Computed values

Q: What does DFT (r2SCAN) give for SrSnO$_{3}$ (space group Imma) (+2% isotropic strain within the (100) plane) (remark: doubtful: two programs disagree under PBEsol)?
A: The E(ε) − E(0) is 10.25 meV atom⁻¹.

Q: What does DFT (r2SCAN) give for BaAl$_{2}$Zr$_{2}$O$_{8}$ (space group P-3)?
A: The volumetric mass density is 3.610 g/cm3, the ⟨d$_{NN}$⟩ is 1.856 Å, the lattice constant a is 5.693 Å, the c is 8.222 Å and the average distance from the Zr site to its 4 nearest neighbors is 1.968 Å.

Q: What does DFT-PBEsol give for AgCu$_{2}$SbTe$_{4}$ (space group I-42m)?
A: The C33 is 68.31 GPa, the C44 is 22.61 GPa, the ν$_{H}$ is 0.358, the longitudinal sound speed in the polycrystalline material is 3.489 km/s, the transverse sound velocity v$_{t}$ of the polycrystalline aggregate is 1.641 km/s and the Debye characteristic temperature from elastic data is 179.7 K.

Q: What does DFT (LDA) give for CoZn$_{3}$ (space group I4/mmm)?
A: The D(E) averaged from about 0.2 eV below to about 0.2 eV above E$_{F}$ is 0.510 states/eV per atom and the mean Fermi velocity ⟨v$_{F}$⟩ is 4.018 10⁵ m/s.

Task: estimate the MACE-MPA-0 (machine-learned potential) result for zinc-blende SiGe (space group F-43m) (uniaxial [001] strain of -3.6%).
Answer: E(ε) − E(0) 6.738 meV atom⁻¹ and σ$_{uniaxial}$ (tensile > 0) -2.653 GPa

Task: estimate the DFT (r2SCAN) result for CaCo2P2 (space group I4/mmm).
Answer: D(E) averaged from about 0.2 eV below to about 0.2 eV above E$_{F}$ 0.430 states/eV per atom, electron spin polarization in an energy window around E$_{F}$ 20.57 % and largest on-site spin moment 0.740 μB
Experimentally, it has an ordered moment of 0.35 μB (single crystal, for Co, 4.2 K, zero-field 59Co NMR).

Q: What does PET-OMAD-S (machine-learned potential) give for Nb$_{2}$Ru (space group I4/mmm)?
A: The softest optical mode frequency at q = 0 (negative if unstable) is 147.0 cm^-1.

Task: estimate the DFT (r2SCAN) result for Mo$_{4}$GaTe$_{4}$Se$_{4}$ (space group F-43m) (-1.5% isotropic strain within the (001) plane).
Answer: D(E) averaged from about 0.4 eV below to about 0.4 eV above E$_{F}$ 0.473 states/eV per atom, electron spin polarization in an energy window around E$_{F}$ -25.63 % and largest on-site spin moment 0.225 μB

Q: What does EAM (force field) give for MgZr$_{6}$Al (space group Amm2)?
A: The atomic volume is 22.4 Å^3/atom.

Task: estimate the DFT (r2SCAN) result for Ta2ReS2Se4 (space group P3m1).
Answer: D(E) averaged from about 0.2 eV below to about 0.2 eV above E$_{F}$ 0.678 states/eV per atom

Q: What does SCAN give for PbCd$_{2}$Se$_{2}$Te (space group P3m1)?
A: The calculated band gap is 0.00 eV.

Q: What does MS1 give for MnCu3Zn4 (space group P4/mmm) (+1.5% biaxial strain in the (100) plane, other dimensions held)?
A: The D(E) averaged from about 0.2 eV below to about 0.2 eV above E$_{F}$ is 0.337 states/eV per atom, the electron spin polarization in an energy window around E$_{F}$ is -21.25 % and the largest on-site spin moment is 3.042 μB.

Q: What does r2SCAN+D3(BJ) give for Hf$_{3}$PtS$_{2}$Se$_{6}$ (space group P2/m) (uniaxial [010] strain of -1%)?
A: The calculated direct band gap is 0.607 eV.

Q: What does PBEsol+DMFT give for GeTiSe$_{3}$ (space group R-3)?
A: The calculated band gap is 0.00 eV.

Q: What does v2-sregTM give for L10 FeNi$_{2}$Ga (space group I4/mmm)?
A: The magnetization M is 0.84 μB per atom.
Measurements on FeNi2Ga (orthorhombic martensite) find a saturation moment per atom of 0.792 μB (5 K).

Q: What does DFT (LDA) give for NaScSe$_{2}$ (space group P3m1)?
A: The calculated direct band gap is 1.879 eV.

Task: estimate the hybrid DFT (HSE06) result for ZnSnSb$_{2}$ (space group I-42d) (-2% isotropic strain within the (110) plane).
Answer: out-of-plane strain normal to (110) 1.283 %

Q: What does AM05 give for Ru$_{4}$Co$_{2}$PdNi (space group Amm2)?
A: The magnetization M is 0.43 μB per atom.

Q: What does DFT (r2SCAN) give for Cs$_{2}$NaCoC$_{6}$N$_{6}$ (space group Fm-3m) (+3.6% isotropic strain within the (001) plane) (remark: doubtful)?
A: The reciprocal of the direction-averaged inverse hole effective mass is 5.034 m_0.

Q: What does DFT (r2SCAN) give for HfTi$_{3}$SiC$_{2}$ (space group Cmcm)?
A: The volumetric mass density is 6.634 g/cm3, the ⟨d$_{NN}$⟩ is 2.207 Å, the lattice constant a is 3.181 Å, the unit cell dimension b is 10.45 Å, the c is 11.27 Å and the mean first-shell distance ⟨R⟩ for the Ti site is 2.159 Å.

Q: What does LAK give for Pt$_{5}$Zn$_{3}$ (space group Cmmm) (uniaxial [001] strain of +2%)?
A: The D(E) averaged from about 0.2 eV below to about 0.2 eV above E$_{F}$ is 0.472 states/eV per atom.

Task: estimate the PET-OMat-S (machine-learned potential) result for WNi7 (space group I4/mmm).
Answer: formation energy -0.03 eV/atom

Q: What does hybrid DFT (HSE06) give for Ir2Pd2CoNi3Si4 (space group Pmm2)?
A: The D(E) averaged from about 0.4 eV below to about 0.4 eV above E$_{F}$ is 0.332 states/eV per atom.

Task: estimate the PET-MAD-S 1.6 (machine-learned potential) result for Hf$_{4}$Ag$_{3}$PdCu$_{4}$ (space group Cmmm).
Answer: transverse sound velocity v$_{t}$ of the polycrystalline aggregate 1.721 km/s and Debye characteristic temperature from elastic data 226.9 K